Calculated properties

Crystal	Space group	Case	Functional	Remark	Result	experimental value
HgAg2Pd3Y	Cmmm, No. 65	-	r2SCAN meta-GGA	-	V/N 17.7 Å3/atom	-
Ir2CaO4	Fd-3m, No. 227	-	HSE06 hybrid DFT	-	calculated smallest direct band-gap energy Eg,dir 3.12 eV; calculated SOC-corrected band gap 2.86 eV	-
ThS2	P6_3/mmc, No. 194	-	HSE06+D3	-	magnetic moment per atom 0.00 μ_B/atom	-
Ba4KCsO5	P2/m, No. 10	(001) surface plane	r²SCAN+rVV10	-	semilocal ionization energy 1.30 eV; electron affinity χ from a semilocal functional -0.13 eV	-
BeGeN2	Pna2_1, No. 33	(010) surface plane	r2SCAN meta-GGA	-	semilocal ionization energy 6.42 eV; electron affinity χ from a semilocal functional 2.28 eV	-
ScAuO2	P6_3/mmc, No. 194	-	r2SCAN meta-GGA	-	crystal density 8.24 g/cm³; energy relative to competing phases 17 meV atom⁻¹; cohesive energy per atom 5.71 eV/atom	-
Rb15Sc7Ir8O30	C2/m	-	HSE06 hybrid DFT	-	calculated band gap 3.34 eV	-
Sn6Ni6V5	Cm, No. 8	-	r2SCAN meta-GGA	-	V/N 17.2 Å3/atom	-
Cd7Mg8AgTe16	P1, No. 1	(310) surface plane	r2SCAN meta-GGA	-	E_surf 0.29 J/m2	-
SnWO4	P213	-	a learned potential, on slabs that it relaxed and DFT didn't	-	area-weighted surface energy of the Wulff shape (MLIP-relaxed slabs, no DFT relaxation) 0.36 J/m2; relative area of the predominant {hkl} family on the equilibrium crystal shape (ECS), from MLIP-optimized slabs without DFT reoptimization 45 %; Wulff shape flatness (MLIP-relaxed slabs, no DFT relaxation) 1; elongation of the equilibrium crystal shape from slabs relaxed with a machine-learned potential rather than DFT 1; ECS sphericity from MLFF-relaxed slabs without DFT relaxation 0.93	-
MoSi2-type Al2Os	-	-	r²SCAN+rVV10	-	shear modulus of elasticity 160 GPa; Young modulus 382 GPa	-
Sc3ZrC2NHF	R3m, No. 160	-	r2SCAN meta-GGA	-	compression modulus 153 GPa	-
WSn3O6	C2/c, No. 15	-	DFT (PBEsol)	-	ΔHf -1.67 eV/atom	-
Hf2ThN4	Pnma, No. 62	-	r2SCAN meta-GGA	-	magnetic moment per atom 0.00 μ_B/atom	-
RuAg24Sb7O32	C2, No. 5	(010) surface plane	r2SCAN meta-GGA	may be polar	E_surf 0.79 J/m2	-
Mg12Pt10Zn3	R3m	-	r2SCAN meta-GGA	-	magnetic moment per atom 0.00 μ_B/atom	-
MgCaCs2F6	Pm-3m, No. 221	-	r²SCAN+rVV10	-	ΔHf -3.67 eV/atom	-
Hg2CaO2	P6_3/mmc, No. 194	-	r2SCAN meta-GGA	-	V/N 19.6 Å3/atom	-
CrGd2SiO8	I-4m2, No. 119	-	r2SCAN meta-GGA	-	crystal density 5.51 g/cm³; energy relative to competing phases -11 meV atom⁻¹; cohesive energy per atom 6.26 eV/atom	-
double perovskite ReBa2NaO6	-	-	r2SCAN meta-GGA	-	ΔHf -2.56 eV/atom	-
Be2Pt3La	Imm2, No. 44	-	r2SCAN meta-GGA	-	ΔHf -0.73 eV/atom	-
Gd4Si2O7S3	I4_1/amd, No. 141	-	r2SCAN meta-GGA	-	V/N 15.0 Å3/atom	volume 14.93 Å³/atom (diffraction)
MnP-type WP	Pnma, No. 62	(101) surface plane, slab: large	r2SCAN meta-GGA	-	r²SCAN ΔE_ads(O) -0.99 eV	-
YNaRb2H6	Fm-3m, No. 225	(111) surface plane	r2SCAN meta-GGA	-	E_surf 0.34 J/m2	-